Calculated properties

Calculations on a HfNbC₂(110) slab (space group P4/mmm, #123) (4.6 Å film) with LDA yield a work function of 3.54 eV.
Calculations on Pd₄Pt₂Ge₃ (space group Amm2, #38) with PET-OMat-S (machine-learned potential) yield a volume of 15.7 Å³/atom.
With GGA-PBE, we obtain for Bi₂TiAlO₆ (space group I4mm, #107) a net moment of 0.06 μB/atom.
Calculations on a neutral As-on-Mg antisite defect (As_Mg) (site 1 of 7) in Mg₁₀InAs (space group Amm2, #38) (36-atom cell) with GGA-PBE yield a density of states within about 0.4 eV of the Fermi level of 0.363 states/eV per atom.
Calculations on a (10-10)-oriented slab of GaAs (about 10 Å thick, with N for the outermost As) with HSE06@PBE yield an electron affinity of 4.49 eV.
With GGA-PBE, we obtain for a CaGa₂(11-20) slab (space group P6₃/mmc, #194) (9.0 Å film) a mean distance to the nearest neighbour of 2.791 Å, a distance between the film's outermost nuclei of 7.127 Å and a shortest distance between two atoms of 2.630 Å.
With r²SCAN, we obtain for Ru₂Rh₃Co₃ (space group P3m1, #156) (remark: doubtful: it includes the strain energy of another functional's geometry) an energy of formation of 0.07 eV/atom.
With HSE06, we obtain for an OsRuAs₄(110) slab (space group P2/m, #10) (8.0 Å film) a computed band gap of 0.00 eV.
With GGA-PBE, we obtain for Cd replacing Bi (Cd_Bi) in BiRuO₃ (space group R3c, #161) (1 in 6) a lattice constant a of 5.735 Å, a lattice constant c of 12.96 Å, a mean distance from the doped site to its 6 nearest neighbours of 2.513 Å and a change in volume per atom of -0.409 %.
Calculations on Si replacing Ga (Si_Ga) in a sheet of GaS (1 in 18) with GGA-PBE (remark: doubtful) yield a work function of 3.74 eV.
With r2SCAN+rVV10, we obtain for a Cr₂TiS₄(001) slab (space group C2/m, #12) (10.6 Å film) (remark: doubtful) a work function of 4.81 eV.
With GGA-PBE, we obtain for a ZnSiP₂(11-20) slab (space group P3m1, #156) (7.6 Å film) a mean distance to the nearest neighbour of 2.235 Å, a distance between the film's outermost nuclei of 6.581 Å and a shortest distance between two atoms of 2.133 Å.
With GGA-PBEsol, we obtain for Mg₂MnB₆ (space group C2/m, #12) an energy of formation of -0.15 eV/atom.
With r2SCAN+rVV10, we obtain for a neutral Fe vacancy in marcasite FeS2 (space group Pnnm) (48-atom cell) a net spin moment of the cell of 2 μB and a largest spin moment on one atom of 0.624 μB.
Calculations on a 2D sheet of Sb₂SeTe₂ (space group Pm, #6) (1 layer) with PBE+D3(BJ) (remark: doubtful) yield an electron affinity of 4.41 eV.
Calculations on ZrPtSi₂ (space group Pmn2₁, #31) with GGA-PBEsol yield a density of states within about 0.2 eV of the Fermi level of 0.273 states/eV per atom.
With SevenNet-0 (machine-learned potential), we obtain for a neutral P vacancy (site 3 of 3) in a sheet of GeP (36-atom cell, Ge-rich) a defect formation energy of 0.73 eV.
Calculations on Sc2AlGaO6 (space group R3) with MACE-MPA-0 (machine-learned potential) yield a shear modulus (Hill average) of 86.39 GPa, a Young's modulus (Hill average) of 224.0 GPa, a highest zone-centre vibration of the computed cell of 643.6 cm⁻¹, an energy of mixing from ScAlO3 and ScGaO3 in the R32 structure of -2.612 meV/atom, a Poisson's ratio (Hill average) of 0.296 and a longitudinal speed of sound in a polycrystal of 8.228 km/s.
With HSE06, we obtain for a TiPtSi(010) slab (space group Pnma, #62) (7.6 Å film) a work function of 4.63 eV.
With GGA-PBEsol, we obtain for a WMoN₂(11-20) slab (space group P3m1, #156) (7.3 Å film) a work function of 4.25 eV.
With rigid-ion Morse (force field), we obtain for SnSiGeO6 (space group P1) a bulk modulus of 13 GPa.
Calculations on a CoFe(110) slab (space group Pm-3m, #221) (8.0 Å film) with LDA yield a work function of 4.90 eV.
Calculations on a LaAgF₄(11-20) slab (space group R-3m, #166) (6.2 Å film) with PBEsol+D3(BJ) yield an ionization energy of 5.13 eV.
With PBE0@PBE, we obtain for the (11-20) surface of MgZnO2 (space group R-3m) (6.1 Å film) a computed band gap of 3.46 eV. When MgZnO2 (alloy, P63mc) is measured, the band gap is 4.5 eV (film).